| crystal | symmetry | case | method | remark | result | observed |
|---|---|---|---|---|---|---|
| Pt3Pd5Ge8 | Pm | - | GGA-PBE | - | cell volume per atom 16.7 Å3/atom | - |
| rhombohedral ordered CdSe0.5Te0.5 | No. 160 | (0001) plane strained biaxially by +1.2% | bond-order (force field) | - | strain energy per atom 2.381 meV per atom; average in-plane stress (tensile positive) 0.995 GPa | - |
| B5P2As2Sb | I-4m2 | - | PW91 | - | conduction-band effective mass 0.35 m₀ | - |
| tetragonal ordered AlP0.5As0.5 | No. 115 | - | LAK | - | cell volume per atom 22.1 Å3/atom | - |
| orthorhombic Ta3CN2 | No. 38 | ε = +2.25% along [010], all other strain components zero | rev-vdW-DF2 | - | electronic density of states near the Fermi level (within about 0.4 eV) 0.235 states/eV per atom | - |
| rhombohedral ZnSiN2 (zinc silicon nitride) | No. 160 | (10-10) plane strained biaxially by -1.5% | GGA-PBEsol | - | computed band gap E_g 0.69 eV | - |
| orthorhombic ZnSiO3 (zinc metasilicate) | No. 72 | - | revPBE+D3(BJ) | - | computed direct gap E_g,dir 3.748 eV | - |
| cubic NdGa3 | No. 221 | (001) plane strained biaxially by -0.8% | WC | - | electronic density of states near the Fermi level (within about 0.4 eV) 1.450 states/eV per atom; largest single-site spin moment (m_max) 3.184 Bohr magnetons | - |
| trigonal TiCrO2 | No. 164 | - | GGA-PBEsol | - | electronic density of states near the Fermi level (within about 0.2 eV) 0.812 states/eV per atom; Fermi velocity averaged over the Fermi surface 1.844 10⁵ m/s; spin polarisation in the vicinity of the Fermi level 29.34 %; largest single-site spin moment (m_max) 3.550 Bohr magnetons | - |
| SnS2 (tin(IV) sulfide) | - | 2D sheet, biaxial in-plane strain ε = +1.5% | HSE06@PBE | - | ionization potential 7.42 eV | - |
| monoclinic SnGeSi | No. 12 | (001) plane strained biaxially by +1% | DFT-LDA | - | electronic density of states near the Fermi level (within about 0.2 eV) 0.051 states/eV per atom; strain energy per atom 2.017 meV per atom; average in-plane stress (tensile positive) 1.319 GPa | - |
| Mg4ZnCdO6 | Pm | +1% biaxial strain in the (001) plane, other dimensions held | GGA-PBEsol | - | conduction-band effective mass 0.27 m₀ | - |
| CsAgO | I4/mmm | started as I-4m2 | GGA-PBEsol | - | cell volume per atom 26.3 Å3/atom | volume 26.96 Å³/atom (diffraction) |
| rhombohedral HgSnSeTe | No. 160 | - | WC | - | electronic density of states near the Fermi level (within about 0.2 eV) 0.400 states/eV per atom | - |
| NbHfS4 | P2/m | at 1 GPa | DFT-LDA | - | electronic density of states near the Fermi level (within about 0.2 eV) 0.372 states/eV per atom | - |
| rhombohedral InGa6Sb7 | No. 160 | ε = +2% along [11-20], all other strain components zero | GGA-PBE | - | mean NN distance 2.712 Å; shortest Ga–neighbor distance in the first coordination shell 2.698 Å; d_max from Ga to its first coordination shell 2.737 Å | - |
| orthorhombic PtNiGeSi | No. 26 | - | GGA-PBEsol | - | E_f -0.52 eV per atom | - |
| L12 MnPd3 | - | - | DFT-LDA | doubtful: it includes the strain energy of another functional's geometry | E_f -0.03 eV per atom | - |
| thortveitite-type In2Ge2O7 | C2/m | +1.6% uniaxial strain along [100] | GGA-PBE | - | hole conductivity effective mass (directional harmonic mean) 1.061 m₀; strain energy per atom 1.196 meV per atom; σ (uniaxial, tension positive) 1.947 GPa | - |
| tetragonal La3Ti2N3O4 | No. 119 | at 12 gigapascals | GGA-PBE | - | computed direct gap E_g,dir 0.938 eV | - |
| orthorhombic KLaTi2O6 | No. 38 | - | SevenNet-0+D3(BJ) (machine-learned potential) | without LO-TO splitting | highest phonon wavenumber at q = 0 (without LO–TO splitting) 708 cm^-1 | - |
| half-Heusler TaFeSb | - | uniaxial strain ∥ [110]: +3% | CHGNet 0.3.0 (machine-learned potential) | - | cell volume per atom 18.0 Å3/atom | - |
| tetragonal CdSnO2 | No. 99 | at 1 gigapascals | vdW-DF-C09 | doubtful: it relaxed to a cell whose proportions differ from the given one's by over 8% | computed band gap E_g 0.52 eV | - |
| cubic TiLi2Al | No. 225 | - | SevenNet-l3i5 (machine-learned potential) | without LO-TO splitting | highest phonon wavenumber at q = 0 (without LO–TO splitting) 460 cm^-1 | - |
| orthorhombic In3B5C | No. 38 | - | SevenNet-0 (machine-learned potential) | doubtful: it relaxed to a cell whose proportions differ from the given one's by over 8%; without LO-TO splitting | highest phonon wavenumber at q = 0 (without LO–TO splitting) 1038 cm^-1 | - |
| rhombohedral AlGa4P3As2 | No. 160 | - | GGA-PBEsol | doubtful | conduction-band effective mass 0.16 m₀ | - |
| orthorhombic GeSSe | No. 74 | - | PET-OMat-S (machine-learned potential) | - | cell volume per atom 21.8 Å3/atom | - |
| hexagonal Rb5CuSe3 | No. 189 | (11-20) plane strained biaxially by +3% | PET-OMat-S (machine-learned potential) | without LO-TO splitting | highest phonon wavenumber at q = 0 (without LO–TO splitting) 161 cm^-1 | - |
| CuAu-ordered GaP0.5As0.5 | No. 115 | - | PBE+D3 | - | hole conductivity effective mass (directional harmonic mean) 0.126 m₀ | - |
| tetragonal ordered Ge2.5Si0.5N4 | No. 82 | - | r²SCAN | - | computed direct gap E_g,dir 3.122 eV | - |
| SiO2 | I4/mmm | -3% uniaxial strain along [100] | WC | - | computed direct gap E_g,dir 6.647 eV | unstrained SiO2 (P42/mnm): optical gap 8.75 eV (single crystal, 290 K, optical absorption threshold) |
| Zr2CSi | R-3m | - | GGA-PBE | - | electronic density of states near the Fermi level (within about 0.2 eV) 0.341 states/eV per atom; Fermi velocity averaged over the Fermi surface 5.773 10⁵ m/s | - |